First-principles data

## BaCd2CSe in P3m1, neutral Cd vacancy (3-fold site), under -1% of biaxial strain in the (0001) plane (on the ordered crystal's own axes), 30-atom cell, from the pure elements
DFT-PBE results
defect formation energy: 1.24 eV

## PtRuRe2Si2 (100) surface in Pmn2_1, no. 31, 7.9 Å thick film
DFT-PBEsol results
mean nearest-neighbour distance: 2.428 angstrom
vertical distance between the film's topmost and bottommost nuclei: 6.358 angstrom
separation of the closest pair of atoms: 2.352 angstrom

## TaZrCu in I4mm, (100) surface, 4.3 Å film
DFT-PBEsol results
workfunction: 3.95 eV

## LaCo2Ge2 in I4/mmm
DFT (r2SCAN) results
D(E) averaged from about 0.2 eV below to about 0.2 eV above E_F: 0.704 states/eV per atom

## CoSbO4 in Imma, (110) surface, 6.3 Å film
vdW-DF results
VBM depth below vacuum: 6.02 eV

## Ga3ScO6 in R3, no. 146
DFT-PBEsol results
compression modulus: 205 GPa

## D023 Al3Hf, tantalum on the hafnium site (TaHf), 1 of 10 replaced
DFT (LDA) results
D(E) averaged from about 0.4 eV below to about 0.4 eV above E_F: 0.282 states/eV per atom

## Hf3S4Se2, two-dimensional crystal
HSE06@PBE results
calculated largest energy gap near the Fermi level: 1.667 eV
calculated E_LUMO − E_HOMO: 1.667 eV

## GaLiS2 (10-10) surface in P-3m1, no. 164, 15.3 Å thick film
DFT-PBEsol results
CBM depth below vacuum: 4.95 eV

## SnPb3Te3S in P4/mmm, no. 123
DFT-PBE results
volume per atom: 33.1 A^3/atom

## L11 CuNi (10-10) surface in R-3m, no. 166, 4.3 Å thick film
AM05 results
workfunction: 4.71 eV

## Sb8Se5S7 in Pm
DFT (LDA) results
orientationally averaged effective hole mass (harmonic average): 0.639 mₑ

## ordered W0.5Mo0.5Te2 in Pmma, no. 51, two-dimensional crystal, 2L
rSCAN results
CBM depth below vacuum: 3.85 eV

## 2H-Ag (0001) surface, 7.1 Å thick film
DFT (r2SCAN) results
D(E) averaged from about 0.2 eV below to about 0.2 eV above E_F: 0.285 states/eV per atom

## Al6GaLuO12 in R3, no. 146
DFT-PBE results
orientationally averaged effective hole mass (harmonic average): 3.663 mₑ
E_mix (ref. GaAl3O6 and LuAl3O6, both R-3): 1.087 meV per atom

## Fe3RuZn2Ge2 in I4mm
DFT-PBE results
remark: doubtful: the cell and its end members may not have kept one structure
E_mix (ref. Ru2ZnGe and Fe2ZnGe, both P4/mmm): -2.635 meV per atom

## AlIn2PAs2 (010) surface in Cm, no. 8, 4.2 Å thick film
HSE06@PBE results
VBM depth below vacuum: 5.79 eV

## Al4Ni3 (001) surface in C2/m, no. 12, 13.7 Å thick film
DFT-PBEsol results
remark: doubtful: it includes the strain energy of another functional's geometry
surface energy γ: 1.60 J/m^2

## stishovite (SiO2)
r²SCAN+rVV10 results
calculated largest energy gap near the Fermi level: 6.461 eV
calculated E_LUMO − E_HOMO: 6.461 eV
experiment: optical gap = 8.75 eV (single crystal, 290 K, optical absorption threshold)

## anatase HfO2 in I41/amd
PBE0@PBE results
calculated band gap E_g: 7.02 eV
experiment: HfO2 (phase not stated): band gap = 5.6 eV (approximate, gate dielectric)

## Sn2GeSeTe2 in P3m1, no. 156
WC results
remark: doubtful: the gap is so narrow that the bands may be inverted
orientationally averaged effective hole mass (harmonic average): 0.120 mₑ

## PbGeCTe in R3m, no. 160, two-dimensional crystal, 2L
rev-vdW-DF2 results
cleavage energy: 0.53 J/m^2

## NbScO4 in Cmmm, no. 65
DFT-PBEsol results
average ε_∞: 5.827
directionally averaged long-wavelength refractive index: 2.414

## ordered W0.5Mo0.5Se2 in P-1, no. 2, antimony on the molybdenum site (SbMo), 1 of 4 replaced
PBE+rVV10L results
remark: doubtful: it includes the strain energy of another functional's geometry
ΔE_sub: 4.68 eV